Calculated properties

We ran r2SCAN+D3(BJ) on W2SSe3 (space group C2/m) (+2% biaxial strain in the (100) plane) and found that its longest Se bond length in the first coordination shell is 2.554 Å and its strain perpendicular to the (100) plane is -0.777 %.

We ran PBEsol on FeNi (space group R-3m) and found that its net magnetic moment μ is 1.53 Bohr magnetons per atom. Experiment gives Fe0.5Ni0.5 (alloy, Fm-3m) a saturation moment per atom of 1.65 μB (magnetisation).

When TiWO5 (space group I4mm, #107) (at p = 3 GPa) is calculated with HSE06, the calculated min. direct gap is 2.058 eV.

When Sc2Ge2S5 (space group P-3m1, #164) is calculated with LDA, the conduction-band effective mass is 0.36 m_e.